monoclinic MgCdZn2Te4 [Cm], (010) facet, 9.0 Å film; PBE; surface energy: 0.23 J/m²
orthorhombic PtNiAl2 [Pmmm], (110) facet, 6.4 Å film; PBE; mean distance to the nearest neighbour: 2.527 Å; distance between the film's outermost nuclei: 4.380 Å; shortest distance between two atoms: 2.430 Å
wurtzite MgTe [P63mc], (10-10) surface, 11.9 Å film; PBE; ionization potential: 5.84 eV
tetragonal SrCuNiAs2 [I-4m2], (100) facet, 8.3 Å film; LDA; density of states within about 0.2 eV of the Fermi level: 0.442 states/eV per atom
fcc elemental rhodium, (001) facet, 20.9 Å film; PBEsol; density of states within about 0.2 eV of the Fermi level: 1.371 states/eV per atom
fluorite-type chromium(II) hydride, tin atom occupying a chromium lattice site, 1 in 8; PBE (remark: not the ground state); lattice constant a: 4.402 Å; mean distance from the doped site to its 8 nearest neighbours: 2.375 Å; change in volume per atom: 22.78 %
orthorhombic GaAl3 [Cmmm], mercury atom occupying an aluminum lattice site (next to 8 Al and 4 Ga), 1 in 24; optB88-vdW; density of states within about 0.4 eV of the Fermi level: 0.393 states/eV per atom
orthorhombic Ti2Pd3 [Cmcm], (001) facet, 9.1 Å film; PBE; density of states within about 0.2 eV of the Fermi level: 0.914 states/eV per atom
monoclinic elemental silicon [C2/m], (001) facet, 14.1 Å film, hydrogen-capped; PBEsol; calculated band gap: 0.67 eV [experiment: bulk Si (diamond-type): band gap = 1.1 eV (indirect)]
chalcopyrite zinc silicon diarsenide [I-42d]; PET-OMAD-S+D3(BJ) (machine-learned potential); formation energy: -0.12 eV per atom [experiment: formation enthalpy = -92.9 kJ/mol]
orthorhombic HgZn2Se3 [Imm2]; PBE+D3(BJ) (remark: doubtful: it includes the strain energy of another functional's geometry); formation energy: -0.48 eV per atom
cubic MoGe [P2_13], (001) facet, 5.0 Å film; PBE; mean distance to the nearest neighbour: 2.497 Å; distance between the film's outermost nuclei: 3.157 Å; shortest distance between two atoms: 2.423 Å
orthorhombic ZrMoTi6S16 [Immm]; PBE; density: 3.404 g/cm³; mean distance to the nearest neighbour: 2.381 Å; lattice constant a: 8.378 Å; lattice constant b: 8.418 Å; lattice constant c: 13.66 Å; mean distance from Zr to its 6 nearest neighbours: 2.524 Å
monoclinic NiAl5 [C2/m]; LDA; volume: 14.0 Å³ per atom
double perovskite strontium zinc tungstate [P2_1/c]; LDA; mean distance from Sr to its 8 nearest neighbours: 2.629 Å
wurtzite AlN [P63mc], (10-10) surface, 21.4 Å film; PBE+D3; electron affinity: 2.63 eV [experiment: AlN (wurtzite, P63mc): electron affinity = 1.9 eV (298 K)]
hexagonal TaWN2 [P-6m2], phosphorus atom occupying a nitrogen lattice site, 1 in 18; r2SCAN; density of states within about 0.4 eV of the Fermi level: 0.373 states/eV per atom
tetragonal SiGe5N8 [I-4], neutral silicon-on-germanium antisite defect (site 1 of 2), 28-atom cell; PBEsol; calculated widest gap near the Fermi level: 2.139 eV; calculated gap between filled and empty levels: 2.139 eV
hexagonal Ca3S2Se [P-6m2], (11-20) facet, 4.0 Å film; PBEsol; electron affinity: 2.43 eV
IrCo5 [Cmmm], (010) surface, 15.8 Å film; PBEsol; mean distance to the nearest neighbour: 2.457 Å; distance between the film's outermost nuclei: 14.03 Å; shortest distance between two atoms: 2.421 Å
rhombohedral ScZnInO4 [R3m]; SevenNet-0 (machine-learned potential); lowest optical phonon at the zone centre (negative if imaginary): 77.57 cm⁻¹
tetragonal Sc2AlCu [P4/mmm]; r2SCAN; density of states within about 0.4 eV of the Fermi level: 0.704 states/eV per atom; energy of mixing from ScCu and ScAl in the Pm-3m structure: 26.77 meV/atom
AgHF2 [R-3m], neutral F vacancy, 52-atom cell; PBE; net spin moment of the cell: 1 μB; largest spin moment on one atom: 0.066 μB
nickel monosilicide, (001)-oriented film, about 8 Å thick, with Pd for the outermost Ni; PBE; work function: 4.60 eV
rhombohedral lithium hexafluoroaurate [R-3], (10-10) facet, 5.8 Å film; PBEsol; surface energy: 0.54 J/m²
orthorhombic zirconium titanate [Pmma], (100) facet, 7.8 Å film; r2SCAN; calculated smallest direct gap: 3.316 eV [experiment: bulk ZrTiO4 (alloy, Pbcn): band gap = 3.65 eV (diffuse reflectance at room temperature)]
corundum-type In2O3 [R-3c], (0001) surface, 9.8 Å film; PBE0@PBE; ionization potential: 8.01 eV [experiment: In2O3 (Ia-3): ionisation energy = 8.15 eV]
monoclinic PtNi3Al4 [C2/m], lead atom occupying a platinum lattice site, 1 in 4; PBE; density of states within about 0.4 eV of the Fermi level: 0.355 states/eV per atom
monoclinic zirconium(IV) oxide, (001) facet, 7.8 Å film; HSE06@PBE; electron affinity: 2.57 eV [experiment: ZrO2 (phase not stated): electron affinity = 2.5 eV]
rhombohedral iron platinum [R-3m], (11-20) facet, 9.4 Å film; revPBE; density of states within about 0.2 eV of the Fermi level: 0.870 states/eV per atom; spin polarisation near the Fermi level: -53.20 %; largest spin moment on one atom: 3.065 μB
orthorhombic HfTa2Si6 [C222], (001) facet, 13.3 Å film; r2SCAN; work function: 4.16 eV
tetragonal Cs2CdF4 [I4/mmm]; PBE; volume: 22.2 Å³ per atom